Relaxed structures from a DFT study of Cr on Dy's site in Dy2O3 (Ia-3)

They can include metastable forms and reference structures, such as a clean host or a free molecule. Learned potentials proposed many of the starting structures, and made any amorphous part.

A periodic cell (CrDy31O48, charge -2, atomic moments summing to 4 μB), relaxed in r2SCAN with forces of up to 0.19 eV/Å left:
80
Lattice="0 0 -10.5989 0 10.5989 0 10.5989 0 0" pbc="T T T"
Dy 2.626 8.311 -10.58
O 3.796 1.389 -9.561
O 6.778 3.935 -9.577
O 1.491 6.648 -9.587
O 9.011 9.198 -9.494
O 1.053 3.809 -9.237
O 6.346 6.801 -9.249
O 4.298 9.12 -9.236
O 6.63 1.04 -9.125
O 9.391 1.667 -9.139
O 3.934 4.275 -9.109
O 9.214 6.322 -9.141
O 1.457 9.434 -9.007
Dy 5.292 2.652 -8.314
Dy 10.582 7.997 -8.339
Dy 8.316 0.044 -8.012
Dy 2.296 5.31 -7.976
Dy 7.607 5.298 -7.984
Dy 2.968 10.594 -7.982
Dy 10.579 2.648 -7.64
Dy 5.316 7.97 -7.63
O 1.377 1.065 -6.815
O 9.221 4.273 -6.8
O 3.93 6.356 -6.823
O 6.675 9.575 -6.81
O 4.261 1.519 -6.675
O 6.345 3.807 -6.686
O 1.03 6.797 -6.698
O 9.556 9.117 -6.686
O 6.795 6.672 -6.367
O 3.813 9.234 -6.357
O 9.112 1.388 -6.31
O 1.507 3.952 -6.35
Dy 5.301 0.01 -5.32
Dy 10.598 0.008 -5.329
Dy 2.637 2.312 -5.318
Dy 7.959 2.996 -5.301
Dy -0.001 5.306 -5.315
Dy 5.295 5.306 -5.322
Dy 2.632 7.616 -5.337
Dy 7.95 8.311 -5.336
O 6.785 1.381 -4.27
O 3.795 3.941 -4.272
O 9.087 6.674 -4.283
O 1.477 9.221 -4.307
O 1.03 1.5 -3.972
O 4.245 6.806 -3.955
O 6.331 9.098 -3.956
O 9.562 3.811 -3.937
O 9.207 9.562 -3.859
O 3.92 1.045 -3.833
O 6.66 4.261 -3.82
O 1.369 6.353 -3.832
Dy 5.282 2.646 -3.009
Dy 10.582 7.974 -3.005
Dy 2.983 5.321 -2.657
Dy 8.298 5.294 -2.663
Dy 2.294 10.593 -2.647
Dy 7.618 10.596 -2.646
Dy 0.022 2.61 -2.293
Dy 5.288 7.959 -2.32
O 9.158 1.137 -1.578
O 1.373 4.295 -1.51
O 6.663 6.343 -1.529
O 3.933 9.56 -1.512
O 6.302 1.487 -1.405
O 4.257 3.823 -1.393
O 9.552 6.77 -1.407
O 1.149 8.993 -1.447
O 1.624 1.449 -1.189
O 9.102 3.943 -1.059
O 3.81 6.68 -1.056
O 6.761 9.223 -1.069
Cr 10.332 10.207 -0.49
Dy 5.286 0.011 -0.019
Dy 7.968 2.305 -0.024
Dy 2.632 2.981 -0.033
Dy 5.299 5.312 -0.017
Dy 10.597 5.297 -0.019
Dy 7.974 7.639 -0.032

A periodic cell (CrDy63O96, charge +2, atomic moments summing to 0.9 μB), relaxed in r2SCAN with forces of up to 0.11 eV/Å left:
160
Lattice="-10.5989 -10.5989 0 -10.5989 0 -10.5989 0 -10.5989 -10.5989" pbc="T T T"
O -11.938 -11.903 -20.292
O -14.836 -14.379 -19.832
O -17.289 -16.945 -19.704
Dy -12.879 -10.679 -18.58
Dy -13.587 -15.886 -18.543
Dy -15.909 -13.255 -18.207
Dy -10.535 -7.941 -18.195
O -17.287 -14.847 -17.381
O -14.51 -11.643 -17.421
O -9.222 -9.572 -17.389
O -16.949 -19.706 -17.281
O -14.853 -17.389 -17.269
O -11.644 -12.112 -17.301
O -12.094 -9.234 -17.076
O -19.718 -17.298 -16.955
O -14.417 -14.526 -16.943
Dy -13.25 -18.207 -15.896
Dy -15.905 -15.899 -15.894
Dy -10.599 -15.895 -15.896
Dy -18.554 -13.582 -15.874
Dy -13.256 -12.919 -15.897
Dy -10.605 -10.609 -15.894
Dy -7.939 -8.299 -15.874
O -12.105 -14.534 -14.852
O -9.118 -11.968 -14.861
O -14.396 -9.237 -14.862
O -14.386 -19.834 -14.836
O -17.404 -17.274 -14.847
O -11.647 -17.412 -14.503
O -16.96 -14.408 -14.516
O -14.865 -12.104 -14.531
O -9.566 -9.11 -14.533
O -11.645 -6.805 -14.537
O -14.533 -16.947 -14.404
O -9.231 -14.858 -14.391
O -19.848 -14.839 -14.38
O -11.98 -11.644 -14.418
O -6.669 -9.554 -14.398
Dy -15.891 -18.547 -13.586
Dy -10.603 -13.25 -13.591
Dy -12.911 -5.318 -13.25
Dy -18.217 -15.903 -13.241
Dy -12.92 -15.9 -13.249
Dy -13.594 -10.604 -13.249
Dy -8.296 -10.603 -13.245
Dy -2.959 -10.627 -13.235
Dy -10.647 -18.564 -12.873
Dy -5.303 -13.254 -12.908
Dy -15.92 -13.249 -12.908
Dy -10.599 -7.954 -12.903
O -9.224 -17.031 -12.09
O -14.547 -14.846 -12.107
O -17.372 -11.644 -12.086
O -6.666 -11.636 -12.089
O -11.976 -9.556 -12.095
O -9.23 -6.344 -12.081
O -11.873 -20.289 -11.979
O -11.653 -14.414 -11.975
O -9.555 -12.098 -11.971
O -14.864 -9.117 -11.969
O -4.195 -9.088 -11.967
O -6.345 -6.793 -11.968
O -11.623 -3.812 -11.968
O -20.568 -11.817 -11.785
O -12.101 -17.304 -11.637
O -17.431 -14.497 -11.622
O -6.797 -14.532 -11.642
O -14.441 -11.973 -11.645
O -3.808 -11.969 -11.641
O -9.099 -9.226 -11.642
O -12.092 -6.67 -11.636
Dy -10.603 -15.887 -10.606
Dy -13.256 -13.586 -10.603
Dy -18.56 -12.867 -10.606
Dy -7.948 -12.904 -10.598
Cr -21.093 -10.561 -10.57
Dy -15.895 -10.588 -10.6
Dy -10.597 -10.598 -10.597
Dy -5.3 -10.608 -10.6
Dy -13.247 -8.296 -10.598
Dy -2.632 -8.348 -10.626
Dy -7.942 -7.608 -10.592
Dy -10.6 -5.313 -10.596
Dy -5.297 -5.303 -10.596
Dy -13.225 -2.963 -10.625
Dy -7.942 -18.2 -10.548
O -9.105 -14.531 -9.556
O -12.099 -11.969 -9.556
O -17.373 -9.217 -9.556
O -6.763 -9.224 -9.55
O -3.777 -6.692 -9.575
O -9.111 -3.85 -9.553
O -0.687 -9.391 -9.456
O -14.398 -6.666 -9.549
O -9.336 -0.747 -9.328
O -9.579 -17.394 -9.225
O -14.859 -14.397 -9.232
O -17.041 -12.113 -9.232
O -6.338 -12.084 -9.225
O -11.643 -9.096 -9.222
O -9.545 -6.773 -9.219
O -11.97 -14.853 -9.117
O -9.224 -11.641 -9.099
O -14.533 -9.565 -9.108
O -3.834 -9.551 -9.12
O -6.658 -6.344 -9.091
O -11.961 -4.201 -9.087
Dy -10.601 -13.244 -8.295
Dy -15.879 -7.936 -8.29
Dy -5.275 -7.949 -8.296
Dy -10.604 -2.635 -8.336
Dy -12.901 -10.596 -7.95
Dy -2.986 -5.298 -7.959
Dy -8.296 -15.876 -7.939
Dy -7.604 -10.592 -7.948
Dy -18.193 -10.543 -7.939
Dy -8.288 -5.286 -7.943
Dy -10.595 -7.942 -7.603
Dy -5.311 -2.654 -7.608
O -14.532 -11.643 -6.802
O -9.22 -9.55 -6.773
O -1.354 -6.357 -6.816
O -11.968 -6.342 -6.794
O -6.672 -4.248 -6.789
O -9.557 -14.397 -6.658
O -11.629 -12.084 -6.668
O -6.334 -9.095 -6.663
O -4.24 -6.792 -6.68
O -9.558 -3.784 -6.685
O -3.806 -3.924 -6.354
O -6.808 -1.36 -6.355
O -6.808 -11.965 -6.334
O -12.081 -9.228 -6.332
O -9.093 -6.66 -6.342
Dy -13.261 -12.902 -5.32
Dy -10.603 -10.589 -5.302
Dy -5.301 -10.602 -5.302
Dy -7.943 -8.278 -5.299
Dy -2.647 -7.622 -5.325
Dy -5.295 -5.3 -5.3
Dy -0.006 -5.3 -5.295
Dy -7.95 -2.991 -5.293
Dy -5.291 -0.004 -5.287
O -6.784 -6.678 -4.246
O -1.492 -3.912 -4.242
O -9.097 -11.965 -4.126
O -9.546 -9.09 -3.872
O -6.346 -3.813 -3.921
O -4.244 -1.496 -3.919
O -11.977 -11.643 -3.829
O -6.699 -9.568 -3.772
O -3.915 -6.356 -3.814
Dy -10.673 -13.253 -2.995
Dy -5.29 -7.945 -2.991
Dy -8.332 -10.54 -2.636
Dy -7.611 -5.314 -2.646
O -3.909 -4.247 -1.494
O -6.347 -6.813 -1.358
O -9.272 -9.365 -0.775
Dy -5.288 -5.288 -0.002

A periodic cell (CrDy63O96, charge +2, atomic moments summing to 1 μB), relaxed in r2SCAN:
160
Lattice="-10.5989 -10.5989 0 -10.5989 0 -10.5989 0 -10.5989 -10.5989" pbc="T T T"
O -11.896 -11.847 -20.408
O -14.839 -14.385 -19.838
O -17.283 -16.954 -19.706
Dy -12.859 -10.619 -18.573
Dy -13.587 -15.885 -18.546
Dy -15.902 -13.247 -18.209
Dy -10.559 -7.961 -18.224
O -17.275 -14.85 -17.387
O -14.506 -11.639 -17.418
O -9.227 -9.574 -17.39
O -16.955 -19.71 -17.291
O -14.845 -17.394 -17.275
O -11.641 -12.092 -17.337
O -19.706 -17.29 -16.952
O -14.408 -14.526 -16.95
O -12.103 -9.232 -17.023
Dy -13.241 -18.212 -15.901
Dy -15.897 -15.902 -15.899
Dy -10.6 -15.898 -15.897
Dy -18.549 -13.585 -15.883
Dy -13.253 -12.912 -15.911
Dy -10.603 -10.6 -15.889
Dy -5.299 -10.597 -15.898
Dy -7.944 -8.29 -15.88
O -12.107 -14.541 -14.853
O -9.118 -11.968 -14.857
O -14.399 -9.23 -14.858
O -14.381 -19.842 -14.839
O -17.385 -17.282 -14.845
O -11.625 -17.426 -14.499
O -16.949 -14.414 -14.522
O -14.855 -12.105 -14.537
O -9.561 -9.105 -14.532
O -11.646 -6.799 -14.534
O -14.519 -16.956 -14.408
O -9.232 -14.856 -14.401
O -19.838 -14.842 -14.382
O -11.978 -11.651 -14.425
O -6.66 -9.553 -14.396
Dy -15.875 -18.55 -13.579
Dy -10.606 -13.254 -13.59
Dy -18.209 -15.905 -13.252
Dy -2.996 -10.661 -13.251
Dy -13.593 -10.603 -13.254
Dy -12.908 -5.313 -13.259
Dy -12.906 -15.92 -13.249
Dy -8.295 -10.599 -13.245
Dy -10.6 -18.572 -12.851
Dy -15.901 -13.253 -12.918
Dy -5.32 -13.259 -12.901
Dy -10.599 -7.949 -12.904
O -9.233 -17.029 -12.11
O -14.535 -14.862 -12.105
O -17.323 -11.645 -12.107
O -6.666 -11.631 -12.088
O -11.974 -9.554 -12.1
O -9.228 -6.335 -12.081
O -11.647 -14.436 -11.975
O -9.557 -12.098 -11.973
O -14.863 -9.118 -11.969
O -4.131 -9.098 -11.963
O -6.336 -6.801 -11.964
O -11.64 -3.819 -11.976
O -20.386 -11.911 -11.852
O -11.781 -20.51 -11.832
O -12.085 -17.362 -11.643
O -17.426 -14.5 -11.633
O -6.802 -14.531 -11.644
O -14.424 -11.978 -11.648
O -3.817 -11.974 -11.633
O -9.1 -9.221 -11.643
O -12.089 -6.665 -11.635
Dy -18.574 -12.863 -10.661
Dy -7.957 -18.221 -10.556
Dy -15.897 -15.898 -10.599
Dy -10.599 -15.896 -10.592
Dy -5.303 -15.899 -10.599
Dy -13.25 -13.593 -10.605
Dy -7.952 -12.901 -10.596
Dy -15.894 -10.6 -10.607
Dy -10.599 -10.597 -10.599
Dy -5.304 -10.596 -10.591
Dy -13.247 -8.295 -10.602
Dy -7.947 -7.602 -10.594
Dy -10.599 -5.301 -10.607
Dy -13.246 -2.984 -10.647
Cr -10.603 -0.015 -10.602
Dy -2.619 -8.334 -10.536
O -9.108 -14.531 -9.563
O -12.097 -11.974 -9.556
O -17.378 -9.223 -9.563
O -6.775 -9.218 -9.551
O -14.397 -6.665 -9.555
O -3.772 -6.696 -9.564
O -9.112 -3.833 -9.555
O -9.413 -0.677 -9.366
O -0.828 -9.287 -9.337
O -9.558 -17.381 -9.224
O -14.861 -14.394 -9.234
O -17.067 -12.1 -9.234
O -6.336 -12.079 -9.23
O -11.642 -9.097 -9.226
O -9.551 -6.76 -9.223
O -11.97 -14.861 -9.117
O -9.225 -11.642 -9.099
O -14.531 -9.566 -9.111
O -3.878 -9.553 -9.091
O -6.663 -6.334 -9.094
O -11.966 -4.162 -9.088
Dy -10.598 -13.247 -8.295
Dy -15.878 -7.938 -8.297
Dy -5.296 -7.943 -8.281
Dy -10.594 -2.627 -8.344
Dy -12.903 -10.597 -7.953
Dy -8.29 -15.886 -7.941
Dy -7.606 -10.593 -7.945
Dy -18.201 -10.534 -7.946
Dy -8.291 -5.277 -7.948
Dy -2.989 -5.291 -7.946
Dy -10.593 -7.941 -7.608
Dy -5.322 -2.646 -7.618
O -14.538 -11.643 -6.801
O -9.221 -9.545 -6.775
O -1.361 -6.358 -6.818
O -11.966 -6.339 -6.798
O -6.68 -4.24 -6.789
O -9.553 -14.399 -6.665
O -11.637 -12.091 -6.667
O -6.344 -9.091 -6.661
O -4.25 -6.783 -6.676
O -9.574 -3.769 -6.7
O -3.813 -3.914 -6.353
O -6.816 -1.353 -6.358
O -6.802 -11.966 -6.341
O -12.08 -9.228 -6.341
O -9.091 -6.654 -6.346
Dy -13.255 -12.905 -5.319
Dy -10.594 -10.596 -5.308
Dy -5.301 -10.598 -5.3
Dy -7.946 -8.283 -5.288
Dy -2.651 -7.612 -5.316
Dy -5.301 -5.295 -5.299
Dy 0 -5.301 -5.302
Dy -7.956 -2.984 -5.296
O -9.098 -11.967 -4.171
O -6.791 -6.669 -4.249
O -1.492 -3.908 -4.248
O -9.559 -9.103 -3.868
O -6.352 -3.801 -3.923
O -4.242 -1.485 -3.906
O -11.971 -11.623 -3.808
O -6.694 -9.556 -3.78
O -3.924 -6.347 -3.811
Dy -10.642 -13.241 -2.98
Dy -5.298 -7.95 -2.989
Dy -7.612 -5.312 -2.651
Dy -8.339 -10.571 -2.624
O -3.915 -4.244 -1.492
O -6.361 -6.813 -1.361
O -9.287 -9.35 -0.814

A periodic cell (CrDy31O48, charge +2, atomic moments summing to 0.9 μB), relaxed in r2SCAN with forces of up to 0.21 eV/Å left:
80
Lattice="0 0 -10.5989 0 10.5989 0 10.5989 0 0" pbc="T T T"
Dy 2.651 2.995 -10.538
Cr 0.179 10.516 -10.425
O 9.372 9.361 -9.818
O 3.838 1.375 -9.56
O 6.828 3.91 -9.572
O 1.503 6.74 -9.544
O 9.893 1.246 -9.41
O 6.36 6.818 -9.251
O 1.266 9.816 -9.258
O 1.048 3.846 -9.212
O 4.158 9.096 -9.224
O 6.759 1.03 -9.13
O 3.925 4.241 -9.111
O 9.236 6.425 -9.099
Dy 5.354 2.66 -8.307
Dy 0.013 7.913 -8.307
Dy 7.618 5.306 -7.959
Dy 8.345 10.564 -7.986
Dy 3.056 0.068 -7.901
Dy 2.327 5.318 -7.932
Dy 0.071 2.655 -7.617
Dy 5.294 7.939 -7.615
O 1.396 1.021 -6.776
O 9.255 4.242 -6.824
O 3.923 6.356 -6.778
O 6.701 9.562 -6.842
O 4.272 1.493 -6.677
O 6.363 3.807 -6.687
O 1.043 6.812 -6.677
O 9.577 9.107 -6.738
O 9.116 1.363 -6.459
O 1.497 3.904 -6.354
O 6.79 6.669 -6.362
O 3.801 9.237 -6.337
Dy -0.001 0.001 -5.292
Dy 2.67 2.306 -5.267
Dy 7.952 2.978 -5.322
Dy 0.001 5.291 -5.29
Dy 5.306 5.293 -5.3
Dy 2.66 7.61 -5.264
Dy 7.945 8.279 -5.329
Dy 5.32 10.587 -5.281
O 6.814 1.358 -4.259
O 3.809 3.916 -4.245
O 9.116 6.681 -4.244
O 1.498 9.235 -4.157
O 1.054 1.488 -3.867
O 9.557 3.778 -3.921
O 4.245 6.772 -3.915
O 6.352 9.077 -3.945
O 9.223 9.543 -3.852
O 3.91 1.027 -3.77
O 6.682 4.24 -3.818
O 1.355 6.354 -3.773
Dy 5.315 2.645 -2.987
Dy 10.547 7.955 -2.976
Dy 8.286 5.278 -2.662
Dy 2.257 0.015 -2.619
Dy 2.982 5.27 -2.646
Dy 7.636 10.582 -2.647
Dy 10.529 2.616 -2.28
Dy 5.295 7.94 -2.329
O 9.221 1.009 -1.499
O 1.376 4.165 -1.472
O 6.692 6.363 -1.497
O 3.88 9.552 -1.498
O 6.357 1.487 -1.361
O 4.243 3.782 -1.358
O 9.567 6.773 -1.378
O 0.835 9.298 -1.185
O 9.105 3.921 -1.023
O 3.79 6.679 -1.039
O 6.782 9.222 -1.037
O 1.245 1.187 -0.711
Dy 7.962 7.62 -0.058
Dy 7.994 2.231 -0.048
Dy 0.008 5.292 -0.016
Dy 5.325 5.284 -0.01
Dy 2.676 8.287 -0.046
Dy 5.308 10.594 -0.009

A periodic cell (CrDy31O48, charge +3), relaxed in HSE06 with forces of up to 0.14 eV/Å left:
80
Lattice="0 0 -10.5989 0 10.5989 0 10.5989 0 0" pbc="T T T"
Dy 2.676 3.008 -10.525
Cr 0.216 10.515 -10.392
O 9.441 9.398 -9.9
O 3.835 1.37 -9.562
O 6.837 3.914 -9.575
O 9.977 1.157 -9.476
O 1.508 6.738 -9.545
O 6.364 6.829 -9.255
O 1.27 9.862 -9.26
O 1.034 3.827 -9.216
O 4.146 9.088 -9.223
O 6.774 1.028 -9.137
O 3.926 4.242 -9.107
O 9.239 6.444 -9.099
Dy 5.365 2.662 -8.307
Dy 0.025 7.893 -8.293
Dy 7.622 5.312 -7.959
Dy 8.325 10.549 -7.973
Dy 3.079 0.076 -7.879
Dy 2.33 5.316 -7.929
Dy 0.085 2.673 -7.594
Dy 5.29 7.932 -7.613
O 6.701 9.568 -6.851
O 1.396 1.015 -6.782
O 9.261 4.245 -6.83
O 3.918 6.354 -6.78
O 9.578 9.102 -6.755
O 4.286 1.503 -6.667
O 6.362 3.811 -6.691
O 1.043 6.815 -6.673
O 9.108 1.359 -6.49
O 1.499 3.903 -6.351
O 6.79 6.671 -6.362
O 3.802 9.236 -6.326
Dy 10.597 0 -5.298
Dy 2.674 2.306 -5.264
Dy 7.944 2.977 -5.331
Dy 0 5.293 -5.286
Dy 5.305 5.293 -5.299
Dy 2.663 7.61 -5.256
Dy 7.942 8.279 -5.329
Dy 5.327 10.585 -5.272
O 6.822 1.357 -4.255
O 3.805 3.913 -4.246
O 9.112 6.684 -4.249
O 1.501 9.237 -4.134
O 1.049 1.492 -3.867
O 9.549 3.776 -3.931
O 4.243 6.771 -3.91
O 6.355 9.071 -3.942
O 9.225 9.547 -3.862
O 3.903 1.016 -3.759
O 6.681 4.241 -3.817
O 1.349 6.355 -3.763
Dy 5.315 2.649 -2.989
Dy 10.528 7.945 -2.992
Dy 8.279 5.284 -2.669
Dy 2.263 0.028 -2.639
Dy 2.977 5.261 -2.645
Dy 7.643 10.582 -2.645
Dy 10.507 2.635 -2.303
Dy 5.292 7.943 -2.332
O 9.231 1.023 -1.497
O 1.375 4.133 -1.47
O 6.691 6.369 -1.503
O 3.849 9.549 -1.497
O 6.349 1.492 -1.364
O 4.248 3.78 -1.353
O 9.577 6.781 -1.378
O 0.713 9.351 -1.109
O 9.09 3.932 -1.028
O 3.783 6.676 -1.033
O 6.778 9.228 -1.03
O 1.21 1.111 -0.638
Dy 7.963 2.245 -0.075
Dy 7.954 7.615 -0.072
Dy 0.004 5.288 -0.02
Dy 5.331 5.289 -0.01
Dy 2.694 8.271 -0.036
Dy 5.301 10.593 -0.012

A periodic cell (CrDy31O48, charge +2, net moment 1 μB), relaxed in HSE06 with forces of up to 0.20 eV/Å left:
80
Lattice="0 0 -10.5989 0 10.5989 0 10.5989 0 0" pbc="T T T"
Dy 8.003 2.23 -10.588
Dy 2.66 3.001 -10.529
Cr 0.07 10.578 -10.528
O 9.394 9.437 -9.974
O 3.826 1.375 -9.568
O 6.841 3.917 -9.564
O 1.512 6.72 -9.563
O 9.862 1.266 -9.35
O 6.362 6.83 -9.254
O 1.231 9.829 -9.295
O 1.04 3.836 -9.213
O 4.17 9.109 -9.228
O 6.742 1.026 -9.103
O 3.92 4.242 -9.103
O 9.243 6.472 -9.103
Dy 5.346 2.66 -8.296
Dy 0.069 7.968 -8.337
Dy 7.623 5.323 -7.955
Dy 8.362 10.592 -7.977
Dy 2.999 0.053 -7.935
Dy 2.321 5.323 -7.931
Dy 0.06 2.641 -7.609
Dy 5.286 7.952 -7.617
O 1.388 1.035 -6.752
O 9.254 4.247 -6.829
O 3.924 6.356 -6.786
O 9.575 9.109 -6.763
O 6.703 9.572 -6.842
O 4.258 1.501 -6.68
O 6.358 3.814 -6.685
O 1.038 6.837 -6.69
O 9.101 1.361 -6.427
O 6.794 6.681 -6.359
O 1.509 3.921 -6.344
O 3.787 9.245 -6.346
Dy 2.667 2.304 -5.261
Dy 7.945 2.987 -5.324
Dy 0.001 5.3 -5.294
Dy 5.306 5.299 -5.297
Dy 2.659 7.614 -5.274
Dy 7.948 8.289 -5.326
Dy 0.006 10.596 -5.296
Dy 5.314 10.596 -5.287
O 6.832 1.358 -4.241
O 3.815 3.916 -4.242
O 9.105 6.678 -4.248
O 1.509 9.237 -4.17
O 9.56 3.763 -3.914
O 4.245 6.782 -3.917
O 6.36 9.088 -3.929
O 3.91 1.023 -3.758
O 1.04 1.486 -3.846
O 6.681 4.242 -3.809
O 1.355 6.355 -3.769
O 9.229 9.556 -3.846
Dy 5.32 2.64 -2.978
Dy 10.556 7.964 -2.973
Dy 8.289 5.278 -2.665
Dy 2.246 0 -2.617
Dy 2.982 5.268 -2.646
Dy 7.641 10.568 -2.627
Dy 10.521 2.61 -2.267
Dy 5.281 7.944 -2.321
O 1.365 4.134 -1.483
O 6.686 6.357 -1.502
O 3.882 9.567 -1.5
O 9.32 0.875 -1.356
O 6.407 1.498 -1.355
O 9.569 6.763 -1.381
O 4.243 3.772 -1.347
O 0.834 9.28 -1.214
O 9.094 3.896 -1.024
O 3.772 6.68 -1.042
O 6.775 9.221 -1.03
O 1.196 1.147 -0.665
Dy 7.95 7.605 -0.076
Dy 5.305 0 -0.005
Dy 0.003 5.294 -0.005
Dy 5.312 5.294 -0.004
Dy 2.64 8.329 -0.037

A periodic cell (CrDy31O48, charge +1, net moment 2 μB), relaxed in HSE06 with forces of up to 0.15 eV/Å left:
80
Lattice="0 0 -10.5989 0 10.5989 0 10.5989 0 0" pbc="T T T"
Dy 8.02 2.227 -10.558
Dy 2.641 2.967 -10.565
O 9.263 9.316 -9.75
O 3.85 1.378 -9.56
O 6.848 3.903 -9.566
O 1.504 6.733 -9.572
O 9.817 1.286 -9.356
O 1.227 9.825 -9.31
O 1.05 3.833 -9.223
O 6.364 6.82 -9.243
O 4.173 9.1 -9.24
O 6.734 1.022 -9.101
O 3.937 4.249 -9.093
O 9.245 6.401 -9.101
Dy 0.023 7.991 -8.362
Dy 5.337 2.653 -8.294
Dy 2.985 0.047 -7.968
Dy 7.626 5.31 -7.954
Dy 8.364 10.547 -7.999
Dy 2.315 5.326 -7.946
Dy 0.054 2.628 -7.63
Dy 5.283 7.948 -7.619
O 1.388 1.032 -6.77
O 9.256 4.236 -6.826
O 3.927 6.352 -6.786
O 6.689 9.551 -6.832
O 4.257 1.497 -6.68
O 6.364 3.805 -6.677
O 1.045 6.829 -6.685
O 9.58 9.089 -6.712
O 9.119 1.357 -6.425
O 1.512 3.919 -6.355
O 6.797 6.675 -6.356
O 3.779 9.246 -6.358
Dy 2.667 2.306 -5.277
Dy 7.968 2.973 -5.322
Dy 0.01 5.295 -5.299
Dy 5.309 5.297 -5.299
Dy 2.65 7.618 -5.28
Dy 7.95 8.287 -5.321
Dy 0.01 10.594 -5.3
Dy 5.311 10.597 -5.301
O 6.84 1.347 -4.238
O 3.821 3.917 -4.245
O 9.106 6.673 -4.246
O 1.501 9.233 -4.171
O 1.036 1.501 -3.89
O 9.57 3.761 -3.914
O 4.252 6.788 -3.921
O 6.359 9.096 -3.92
O 3.928 1.04 -3.77
O 6.69 4.238 -3.812
O 1.362 6.357 -3.772
O 9.229 9.561 -3.831
Dy 5.332 2.642 -2.979
Dy 10.558 7.963 -2.973
Dy 8.303 5.268 -2.654
Dy 2.256 0.048 -2.602
Dy 2.991 5.279 -2.646
Dy 7.633 10.543 -2.63
Dy 5.284 7.938 -2.305
Dy 10.596 2.598 -2.237
O 1.372 4.192 -1.496
O 6.681 6.342 -1.505
O 3.881 9.567 -1.502
O 6.443 1.491 -1.359
O 4.255 3.774 -1.355
O 9.57 6.758 -1.377
O 9.387 0.773 -1.292
O 0.794 9.309 -1.241
O 9.114 3.86 -1.029
O 3.767 6.69 -1.035
O 6.767 9.214 -1.037
O 1.358 1.274 -0.851
Dy 0.009 5.295 0.001
Dy 5.308 5.297 0.001
Dy 7.978 7.624 -0.036
Dy 2.6 8.365 -0.04
Cr 0.012 10.591 -0.002
Dy 5.307 10.596 -0.002

A periodic cell (CrDy31O48, net moment 3 μB), relaxed in HSE06:
80
Lattice="0 0 -10.5989 0 10.5989 0 10.5989 0 0" pbc="T T T"
Dy 8.02 2.239 -10.571
Dy 2.635 2.961 -10.577
O 9.235 9.298 -9.708
O 3.839 1.375 -9.553
O 6.831 3.914 -9.559
O 1.507 6.702 -9.569
O 9.72 1.368 -9.303
O 1.056 3.826 -9.22
O 6.366 6.813 -9.242
O 4.216 9.103 -9.237
O 1.303 9.709 -9.23
O 6.714 1.026 -9.102
O 3.937 4.247 -9.096
O 9.246 6.388 -9.107
Dy 0.036 8.006 -8.356
Dy 5.331 2.65 -8.291
Dy 2.974 0.019 -7.974
Dy 7.631 5.306 -7.96
Dy 8.365 10.569 -8.01
Dy 2.318 5.319 -7.946
Dy 0.032 2.622 -7.635
Dy 5.298 7.956 -7.622
O 1.388 1.042 -6.77
O 9.251 4.24 -6.817
O 3.936 6.352 -6.791
O 6.691 9.555 -6.822
O 4.258 1.499 -6.673
O 6.365 3.804 -6.673
O 1.049 6.818 -6.681
O 9.577 9.097 -6.705
O 9.117 1.359 -6.391
O 6.8 6.669 -6.356
O 3.792 9.238 -6.356
O 1.512 3.923 -6.35
Dy 2.663 2.305 -5.277
Dy 7.969 2.974 -5.31
Dy 0.01 5.295 -5.299
Dy 5.309 5.296 -5.299
Dy 2.648 7.618 -5.29
Dy 7.955 8.287 -5.322
Dy 0.01 10.595 -5.3
Dy 5.31 10.596 -5.3
O 6.826 1.355 -4.242
O 3.818 3.923 -4.244
O 9.106 6.669 -4.25
O 1.501 9.233 -4.207
O 1.04 1.494 -3.895
O 9.568 3.773 -3.918
O 4.252 6.788 -3.927
O 6.358 9.093 -3.927
O 3.927 1.036 -3.778
O 6.682 4.239 -3.808
O 1.367 6.353 -3.782
O 9.229 9.55 -3.83
Dy 5.318 2.635 -2.978
Dy 10.584 7.97 -2.965
Dy 8.3 5.274 -2.654
Dy 2.253 0.025 -2.59
Dy 2.987 5.285 -2.64
Dy 7.643 10.572 -2.625
Dy 5.287 7.941 -2.308
Dy 10.583 2.585 -2.244
O 1.372 4.205 -1.492
O 6.681 6.345 -1.503
O 3.903 9.564 -1.499
O 9.314 0.885 -1.372
O 6.401 1.489 -1.363
O 4.253 3.779 -1.358
O 9.563 6.765 -1.379
O 0.896 9.226 -1.295
O 9.111 3.889 -1.031
O 3.786 6.678 -1.041
O 6.778 9.216 -1.046
O 1.384 1.294 -0.892
Dy 0.009 5.295 0
Dy 5.309 5.296 0
Dy 7.983 7.631 -0.024
Dy 2.599 8.353 -0.027
Cr 0.011 10.593 -0.001
Dy 5.308 10.596 -0.001
